First-principles data

Within PET-MAD-S 1.6 (machine-learned potential), sodium lead sulfide (Na<sub>2</sub>PbS<sub>2</sub>) (P-3m1) (remark: without LO-TO splitting) is found to have a highest optical phonon frequency at Γ of 241 1/cm. HfN<sub>2</sub>O<sub>6</sub>F<sub>2</sub> (P-3m1) was studied in SevenNet-l3i5+D3(BJ) (machine-learned potential) (remark: doubtful: it relaxed to a cell whose proportions differ from the given one's by over 8%; without LO-TO splitting), where its highest optical phonon frequency at Γ equals 1159 1/cm. V2ZnPd5 (I4/mmm) was studied in DFT-PBEsol (remark: without LO-TO splitting), where its highest optical phonon frequency at Γ equals 250 1/cm. Ga<sub>3</sub>BNSb<sub>3</sub> (Cm) was studied in DFT-PBEsol (remark: without LO-TO splitting), where its highest optical phonon frequency at Γ equals 923 1/cm. Within hybrid DFT (HSE06), RhCu2In (P4/mmm) (+1.2% uniaxial strain along [001]) (remark: without LO-TO splitting) is found to have a highest optical phonon frequency at Γ of 220 1/cm. strontium tin telluride (SrSnTe<sub>2</sub>) (R-3m) was studied in PET-OMat-S (machine-learned potential) (remark: without LO-TO splitting), where its highest optical phonon frequency at Γ equals 128 1/cm. intermetallic PdAuZn (I4mm) (biaxially strained by +2.25% in the (001) plane, cell otherwise fixed) was studied in DFT (r2SCAN) (remark: without LO-TO splitting), where its highest optical phonon frequency at Γ equals 174 1/cm. barium calcium tungsten oxide (Ba<sub>2</sub>CaWO<sub>6</sub>) (C2/m) (-1% strain applied along the [001] axis) was studied in DFT-PBEsol (remark: without LO-TO splitting), where its highest optical phonon frequency at Γ equals 819 1/cm. In experiments on unstrained Ba2CaWO6 (I4/m), the highest zone-centre phonon is 834 cm⁻¹ (powder, Raman).